First-principles data

We ran LDA on Ti₂Nb₅ [R3̄m] and found that its calculated bandgap is 0.00 eV.

We ran HSE06 on tricalcium tungstate [P2₁/c] (+2.4% strain along the [100] axis, no transverse cell relaxation) and found that its calculated bandgap is 4.58 eV. In the lab, unstrained Ca3WO6 (P21/c) shows a band gap of 3.6 eV (powder, diffuse reflectance).

We ran PBEsol on WZr2Mo2C5 [R3m] (on the lattice of WTi2Mo2C5) and found that its calculated bandgap is 0.00 eV.

When SrSi₄O₉ [C2] is calculated with PBEsol, the calculated bandgap is 4.83 eV.

We ran optB86b-vdW on NbW₂Pt₂Al₄ [C222] (at 4 GPa) and found that its calculated bandgap is 0.00 eV.

We ran PBE0 on wurtzite indium(III) arsenide [P6₃mc] (uniaxial [0001] strain of +2%) and found that its calculated bandgap is 0.96 eV. In the lab, InAs (wurtzite, P63mc) shows a band gap of 0.48 eV (nanostructure, 10 K, polarized photocurrent spectroscopy).

When Rb2AgTlF6 [C2/m] (+1% uniaxial strain along [100]) is calculated with PBEsol+D3, the calculated bandgap is 0.92 eV.

When PtSTe [F-43m] is calculated with r2SCAN, the calculated bandgap is 0.80 eV.

When Y₃Cd₂Al₇ [R3̄m] is calculated with vdW-DF2, the calculated bandgap is 0.00 eV.

When FrAgCu2S2 [C2/m] (C2/m order with 67% unlike pairs) is calculated with LC-ωPBE, the calculated bandgap is 7.23 eV.

We ran r2SCAN on Cu2GeSTe2 [Imm2] (+2.25% shear strain between [100] and [010]) and found that its calculated bandgap is 0.00 eV.

When SrFeRhAs2 [F222] (I-4m2 order) is calculated with HSE06, the calculated bandgap is 0.00 eV.

When WCo₄Ti₅ [P4/mmm] is calculated with WC, the calculated bandgap is 0.00 eV.

We ran vdW-DF-C09 on orthorhombic calcium zirconium oxide [Pnma] (at 8 GPa) and found that its calculated bandgap is 4.05 eV.

When Mg₂BeCd₃Se₆ [P3m1] is calculated with DD-r²SCANH, the calculated bandgap is 2.40 eV.

We ran HSE06+D3 on YGaO3 [P4mm] (on the lattice of BiGaO3) and found that its calculated bandgap is 4.59 eV.

We ran MS0 on S [C2/c] (+1.5% biaxial strain in the (100) plane) and found that its calculated bandgap is 2.82 eV. In experiments on unstrained S (Fddd), the band gap is 2.5 eV.

When CaNb₂S₆ [C2/m] (uniaxial [100] strain of -1%) is calculated with N12-SX, the calculated bandgap is 1.79 eV.

When C₂₀H₁₂F₂N₄O₄ [C2/c] (under biaxial strain of +1.5% in the (100) plane) is calculated with HSE06+D3(BJ), the calculated bandgap is 2.51 eV.

When La₂CdS₄ [Fd3̄m] is calculated with revTPSS, the calculated bandgap is 1.20 eV. In experiments on La2CdS4 (alloy, I-43d), the band gap is 2.6 eV (300 K, optical).

We ran HSE06 on Na₂BePbP₂ [P3m1] (under biaxial strain of -2% in the (0001) plane) and found that its calculated bandgap is 0.63 eV.

When ScAgNiGa [P6̄m2] is calculated with r2SCAN, the calculated bandgap is 0.00 eV.

When Y₂GaAlN₄ [C2/m] (uniaxial [010] strain of +0.5%) is calculated with HSE06, the calculated bandgap is 2.17 eV.

When Ga₃Al₃P₄N₂ [P3m1] is calculated with r2SCAN, the calculated bandgap is 0.32 eV.

When Mg₅Ni₆Al [Immm] (constrained to the Mg₅Pt₆Al lattice) is calculated with PBEsol, the calculated bandgap is 0.00 eV.

We ran r2SCAN on Rh₄NiCu₅ [P3m1] (under biaxial strain of -0.5% in the (0001) plane) and found that its calculated bandgap is 0.00 eV.

We ran N12-SX on In₅GaSe₆ [Cm] (under biaxial strain of +1% in the (001) plane) and found that its calculated bandgap is 1.10 eV.

When Ba₆SnO₈ [Fm3̄m] (under biaxial strain of +3% in the (001) plane) is calculated with EV93, the calculated bandgap is 1.75 eV.

When tristrontium aluminate [R3̄c] is calculated with HSE06, the calculated bandgap is 4.22 eV. When Sr3Al2O6 (Pa-3) is measured, the band gap is 6.3 eV.

When Mg₂CdZnTe₄ [I4̄2m] (+2% (001) biaxial strain, out-of-plane dimension fixed) is calculated with M08-SO, the calculated bandgap is 3.39 eV.

When AgIn5 [I4/mcm] (at 1 GPa) is calculated with r2SCAN, the calculated bandgap is 0.00 eV.

We ran HSE06 on indium(I) selenide [P6₃/mmc] (at 4 GPa) and found that its calculated bandgap is 0.00 eV.